DFT results

According to hybrid DFT (HSE06), monoclinic KLiMg₃O₄ (Cm, #8) has a computed band gap of 5.05 eV.
According to DFT (r2SCAN), cubic Pt₆SnSb (Fm3̄m, #225) has a computed band gap of 0.00 eV.
According to optB86b-vdW, orthorhombic Ta₂AlCo₅ (C222, #21) (+2.4% [100] uniaxial strain) has a computed band gap of 0.00 eV.
At the rVV10 level, W3MoS4Te4 (P3m1) (-2% biaxial strain in the (0001) plane) shows a computed band gap of 0.00 eV.
At the GLLB-SC level, GaAl2N3 (Immm) (-1.6% uniaxial strain along [010]) shows a computed band gap of 4.88 eV. Experimentally, GaAl2N3 (alloy, P63mc) has a band gap of 4.87 eV (film, optical transmittance and reflectance).
At the evGW@r2SCAN level, Te2Se (R3m) (+2.4% biaxial strain in the (0001) plane, other dimensions held) shows a computed band gap of 0.53 eV.
According to DFT-PBEsol, TiZnNi6 (Cmmm) (on the lattice of ZrTiNi6) has a computed band gap of 0.00 eV.
According to DFT (LDA), 1T-PdSe2 (P-3m1) (+0.75% shear strain between [0001] and [1-100]) has a computed band gap of 0.00 eV. In experiments on unstrained PdSe2 (distorted pyrite-type orthorhombic, Pbca), the band gap is 0.4 eV.
At the HISS level, rhombohedral Cd₄Zn₃S₅Te₂ (R3m, #160) shows a computed band gap of 0.85 eV.
At the DFT-PBEsol level, tetragonal MgGa₂GeN₄ (I4̄2m, #121) shows a computed band gap of 2.11 eV.
According to HISS, rhombohedral Ta₄Mo (R3̄m, #166) (+0.75% [112̄0] uniaxial strain) has a computed band gap of 0.00 eV.
At the hybrid DFT (HSE06) level, tetragonal Zn₄OTeS₂ (P4̄2m, #111) shows a computed band gap of 0.97 eV.
According to DFT-PBEsol, monoclinic MgCd₂HgS₄ (Pm, #6) (+2.4% [001] uniaxial strain) has a computed band gap of 1.00 eV.
At the DD-RSH-CAM level, monoclinic InPS₂Se₂ (C2, #5) shows a computed band gap of 3.33 eV.
According to hybrid DFT (HSE06), orthorhombic BaSrLa₂Pt₈ (Immm, #71) has a computed band gap of 0.00 eV.
According to DFT (LDA), rhombohedral InGaO₃ (R3c, #161) (+1.5% biaxial strain parallel to (0001), zero out-of-plane strain) has a computed band gap of 1.39 eV. Experimentally, unstrained InGaO3 (β-Ga2O3 type, C2/m) has a band gap of 3.3 eV (approximate).
According to hybrid DFT (HSE06), rhombohedral BeCd₄S₄Se (R3m, #160) has a computed band gap of 1.91 eV.
According to hybrid DFT (HSE06), tetragonal Sr₂Zn (I4/mcm, #140) has a computed band gap of 0.00 eV.
At the hybrid DFT (HSE06) level, orthorhombic Ba₂Mg₂SeS₃ (Pmm2, #25) shows a computed band gap of 3.07 eV.
At the r2SCAN-L level, tetragonal NiAgIn₄ (P4/mmm, #123) (under an applied pressure of 1.5 GPa) shows a computed band gap of 0.00 eV.
According to mBEEF, cubic GaTaO₄ (F4̄3m, #216) has a computed band gap of 5.21 eV. In the lab, GaTaO4 (P2/c) shows a band gap of 4.61 eV (powder, diffuse reflectance).
At the hybrid DFT (HSE06) level, orthorhombic AlIn₃NPAs₂ (Amm2, #38) shows a computed band gap of 0.00 eV.
According to TASK, tetragonal PdNiGe (P4/nmm, #129) (+1.5% [110] uniaxial strain) has a computed band gap of 0.00 eV.
At the r2SCAN+rVV10 level, fluorite-type CoSi2 (Fm-3m) (+3% biaxial strain in the (110) plane) shows a computed band gap of 0.00 eV.